DFT results

compound; space group; case; method; result; lab value
WTi7Si5Ge3; #6; -; PBEsol; "lattice parameter a 7.521 Å; b lattice parameter 3.542 Å; c 8.847 Å"; -
orthorhombic BaSi2; Pnma; -; r2SCAN; "lattice parameter a 9.023 Å; b lattice parameter 6.756 Å; c 11.61 Å"; a = 8.92, b = 6.75, c = 11.57 Å (diffraction, on the paper's own axes)
yttrium cobalt gallium germanide Y2Co4GaGe3; #21; aluminum replacing germanium (4-fold site), sublattice concentration 1/9; r2SCAN; "lattice parameter a 5.604 Å; b lattice parameter 5.602 Å; c 9.877 Å; ⟨d⟩ from the doped site to its 4 NNs 2.407 Å; change in average atomic volume 0.156 %"; -
indium aluminum nitride In3Al2N5; #44; -; r2SCAN; "lattice parameter a 3.330 Å; b lattice parameter 17.04 Å; c 4.684 Å"; -
tantalum niobium molybdenum carbide TaNb2MoC2; #156; zirconium replacing tantalum, sublattice concentration 1/4; r2SCAN; "lattice parameter a 3.122 Å; c 9.794 Å; ⟨d⟩ from the doped site to its 3 NNs 2.260 Å; change in average atomic volume 1.192 %"; -
erbium copper silicide ErCuSi; #194; lutetium replacing erbium, sublattice concentration 1/8; PBEsol; "lattice parameter a 4.089 Å; c 7.331 Å; ⟨d⟩ from the doped site to its 12 NNs 2.968 Å; change in average atomic volume -0.813 %"; -
tetragonal Ta5Si3; -; iron replacing tantalum (site 3 of 3), with 5% iron; r2SCAN; "lattice parameter a 6.520 Å; c 11.81 Å; ⟨d⟩ from the doped site to its 11 NNs 2.838 Å; change in average atomic volume -0.630 %"; -
barium gold oxide BaAuO2; #194; -; r2SCAN; "lattice parameter a 4.225 Å; c 12.03 Å; ρ_calc 6.539 g/cm³; mean nearest-neighbour (NN) spacing 2.102 Å; shortest interatomic distance 1.911 Å"; -